tungsten germanide (WGe) [#198], under uniaxial strain of -4.5% in the [111] direction by hybrid DFT (HSE06) (remark: without LO-TO splitting) -> highest zone-center phonon frequency 328 cm-1
potassium mercury indium selenide (KHg₂InSe₄) [#23] by DFT (r2SCAN) -> density 5.745 g/cm³, mean distance to the nearest neighbour 2.636 Å, lattice constant a 6.962 Å, lattice constant b 8.226 Å, lattice constant c 8.791 Å, mean distance from the K site to its 8 nearest neighbours 3.595 Å
TaMo2 [Cmcm] by SCAN (remark: doubtful: it includes the strain energy of another functional's geometry) -> formation energy -0.13 eV/atom
GaAl2In2BAs6 [Cm] by DFT (LDA) (remark: doubtful: it includes the strain energy of another functional's geometry) -> energy of mixing from GaAl4BAs6 and GaIn4BAs6 in the Cm structure -5.546 meV/atom
La₂In₂TeSe₃ [#6] by DFT (PBEsol) -> lowest optical phonon at the zone centre (negative if imaginary) 34.61 cm⁻¹
InAl3PSb3 [R3m], -1% uniaxial strain along [11-20] by DFT (PBEsol) -> volume 28.0 Å³/atom
BaPb2 [Pnma] by PET-OMat-S+D3(BJ) (machine-learned potential) -> volume 36.4 Å³/atom
BaSr₄N₂Se₂ [#12] by DFT (PBEsol) -> formation energy -1.19 eV/atom
gallium aluminum nitride (GaAl₄N₅) [#44] by mBEEF -> volume 10.5 Å³/atom
palladium platinum sulfide (PdPt₃S₈) [#164] by DFT (LDA) -> computed band gap 0.19 eV
PbGe2Te3 [Cm], +2% biaxial strain in the (001) plane, other dimensions held by DFT (r2SCAN) (remark: without LO-TO splitting) -> highest zone-center phonon frequency 157 cm-1
beryllium cadmium mercury telluride (BeCdHgTe₃) [#156] by DFT (r2SCAN) -> volume 31.0 Å³/atom
Li-Ta-Ir-Ga compound LiTaIrGa [#216] by DFT (PBEsol) -> mean electron effective mass 0.36 m_e
β-Ga2O3 [C2/m], +1.5% biaxial strain in the (010) plane by DFT (PBEsol) -> energy relative to the unstrained cell 5.047 meV/atom, mean in-plane stress, positive in tension 5.024 GPa
palladium copper germanide (Pd₃Cu₂Ge) [#65] by DFT (PBEsol) -> elastic Debye temperature 331.7 K
indium aluminum oxide (In₆Al₂O) [#225], at the lattice parameters of Sc₆Al₂O by r2SCAN+rVV10 (remark: doubtful) -> density of states within about 0.2 eV of the Fermi level 0.380 states/eV per atom
Sn3Si7 [I-4m2], -3% uniaxial strain along [110] by DFT (r2SCAN) (remark: without LO-TO splitting) -> highest zone-center phonon frequency 474 cm-1
Co-Ni-Pd compound CoNi₃Pd₂ [#10] by PBEsol+SOC -> net magnetic moment 0.73 μB/atom
mercury zinc telluride (HgZn₃Te₄) [#8] by DFT (PBEsol) -> bulk modulus 47 GPa
CsCl-type KH [#221] by PET-OMat-S+D3(BJ) (machine-learned potential) -> volume 18.5 Å³/atom; vs experiment: KH (Fm-3m): volume 23.15 Å³/atom (diffraction)
GeBiTe₂Se [#5] by rVV10 -> volume 33.1 Å³/atom
L12 Pt₃Ag [#221], uniaxial [001] strain of +1.6%, laterally clamped by LAK -> mean Fermi velocity 3.993 10⁵ m/s, energy relative to the unstrained cell 2.641 meV/atom, uniaxial stress, positive in tension 2.998 GPa
Ag₂HgSnS₃Se [#8], uniaxial [010] strain of +2%, laterally clamped by BEEF-vdW -> lowest optical phonon at the zone centre (negative if imaginary) 19.51 cm⁻¹
Ba3SrTa2O9 [P-3m1] by DFT (r2SCAN) -> lattice constant a 5.962 Å, lattice constant c 7.572 Å, density 7.164 g/cm³, mean distance to the nearest neighbour 2.182 Å, shortest distance from Ba to its first shell of neighbours 2.915 Å, longest distance from Ba to its first shell of neighbours 2.984 Å; vs experiment: a = 5.95, c = 7.47 Å (powder)
Sr2ScAuO6 [Fm-3m] by DFT (r2SCAN) (remark: doubtful) -> hole mass (harmonic mean over directions) 2.258 m_e
Ti-In compound Ti₃In₂ [#166] by WC -> volume 18.3 Å³/atom
BeZnGe₂N₄ [#82], external pressure of 4.5 GPa by DFT (r2SCAN) -> volume 10.0 Å³/atom
Ca-Ag-In compound Ca₂AgIn [#225] by hybrid DFT (HSE06) (remark: without LO-TO splitting) -> highest zone-center phonon frequency 182 cm-1
Zn₆Se₅O [#157] by DD-RSH-CAM -> computed band gap 2.20 eV
lithium copper aluminum oxide (LiCuAl₂O₄) [#166], superlattice, 2/2 stacking by hybrid DFT (HSE06) -> formation energy -2.44 eV/atom
InGa₂NAs₂ [#8] by PET-OMAD-S (machine-learned potential) -> elastic Debye temperature 318.6 K
gallium vanadium oxide (GaVO₄) [#63] by DFT (r2SCAN) -> density 4.462 g/cm³, mean distance to the nearest neighbour 1.747 Å, lattice constant a 5.577 Å, lattice constant b 8.193 Å, lattice constant c 6.017 Å, mean distance from the Ga site to its 6 nearest neighbours 1.984 Å